1. SrGe3S4 (Pm): r2SCAN+rVV10 bulk modulus 44 GPa
2. RuPt8 (I4/mmm): r2SCAN bulk modulus 258 GPa
3. NaFe6Ge6 (Immm): r2SCAN bulk modulus 122 GPa
4. Ti4Hg2N (Fd-3m): PBEsol bulk modulus 156 GPa
5. KP (P212121): r2SCAN bulk modulus 21 GPa
6. BiGeTe3 (P-31m): r2SCAN+D4 bulk modulus 22 GPa
7. Sm2Fe4Co13 (R3m): r2SCAN bulk modulus 144 GPa
8. Zr5Al3C (P63/mcm): r2SCAN bulk modulus 108 GPa
9. GaCrSbO6 (P42nm): r2SCAN+U bulk modulus 230 GPa
10. ordered Mg0.5Cd0.5Te (R3m): r2SCAN+rVV10 bulk modulus 40 GPa
11. Er3NiAl3Ge2 (P-62m): r2SCAN bulk modulus 98 GPa
12. Cu2ZnSnS4 (I-42m): r2SCAN+rVV10 bulk modulus 81 GPa [lab value: Cu2ZnSnS4 (ordered kesterite, I-4): bulk modulus 74 GPa (300 K, high-pressure powder XRD)]